Calculated properties

crystal	space group	system	functional	theoretical E_gap [eV]	observed
Na3HF2(001)	C2/m, monoclinic	19.0 Å film	HSE06@PBE	4.7	-
Y2Si3N4O3	P-421m, tetragonal	-	DFT (PBE)	2.8	-
Al2LiNaO4(010)	C2/m, monoclinic	4.3 Å film	DFT (PBEsol)	2.4	-
SnGeSb2Te5(010)	Cm, monoclinic	6.1 Å film	HSE06 hybrid DFT	0.9	-
InTe (indium(II) telluride)	-	two-dimensional structure	HSE06 hybrid DFT	2.0	-
ZrSnS4	P2/m	sheet, 1 layer	r2SCAN meta-GGA	0.6	-
Hf5ZrN6	C2/m	(100) surface, 6.8 Å film	DFT (PBEsol)	0.0	-
ordered Ca0.5Sr0.5O2(100)	I422, tetragonal	9.7 Å film	PBE0@PBE	4.8	-
Al4SbAs2P	P-42m, tetragonal	-	GW (G0W0@PBE)	1.2	-
FeS (iron monosulfide)	P4/nmm, tetragonal	two-dimensional structure, 1 layer	DFT-LDA	0.0	FeS (P-62c): band gap 0.1 eV (p-type)
AlCeSi	I41md, tetragonal	-	PBE+D3	0.0	-
Co12Ir3Pd	P-6m2, hexagonal	-	r2SCAN meta-GGA	0.0	-
MgSnO2	-	two-dimensional structure	HSE06 hybrid DFT	3.2	-
ZrSSe	P3m1, trigonal	two-dimensional structure, 5 layers	HSE06@PBE	1.2	bulk ZrSSe (alloy, P-3m1): band gap 1.32 eV (optical absorption)
BeLiAs(100)	P4/nmm, tetragonal	14.9 Å film	HSE06 hybrid DFT	1.9	-
NiB	Cmcm	(001) surface, 7.4 Å film	r2SCAN meta-GGA	0.0	bulk NiB (Cmcm): band gap 0 eV (metallic, no gap)